Computed values

DFT-r2SCAN predicts that tin zinc telluride (SnZn3Te4) (P4/mmm, no. 123) (under 4 GPa) has a volume of 24 Å³/atom.
RPBE predicts that SnZr2CGe2 (I-4m2, no. 119) has a volume of 25 Å³/atom.
DFT-PBEsol gives Ga3PAs2 (I-4m2, no. 119) a volume of 22 Å³/atom.
SevenNet-l3i5 (machine-learned potential) predicts that sodium nickel oxide (Na2NiO2) (P2_1/m, no. 11) has a volume of 12 Å³/atom. As measured, Na2NiO2 (Cmc21) has a volume of 11.84 Å³/atom (diffraction).
DFT-PBE gives intermetallic AlCu (P-6m2, no. 187) (uniaxial [1-100] strain of -1%) a volume of 14 Å³/atom. Experiment gives unstrained AlCu (C2/m) a volume of 14.03 Å³/atom (diffraction).
DFT-r2SCAN predicts that Ag (Fm-3m) has a volume of 17 Å³/atom. Experimentally, it has a volume of 17.06 Å³/atom (diffraction).
DFT-r2SCAN gives ordered Hf0.25Zr0.5Ti0.25O2 (I-42m, no. 121) (-3% equibiaxial strain in (110)) a volume of 11 Å³/atom.
DFT-PBEsol predicts that ordered CdS0.5Se0.5 (P3m1, no. 156) has a volume of 27 Å³/atom.
DFT-PBE gives SrAl2HfO6 (P4/mmm) a volume of 10 Å³/atom.
PET-OMAD-S (machine-learned potential) predicts that Ga5AlN6 (Cm) has a volume of 11 Å³/atom.
rigid-ion Morse (force field) predicts that ordered Mg0.125Zn0.875O (Cm, no. 8) (uniaxial [100] strain of +2%) has a volume of 12 Å³/atom.
PET-OMat-S (machine-learned potential) gives Hf3Sn (Fm-3m) a volume of 22 Å³/atom.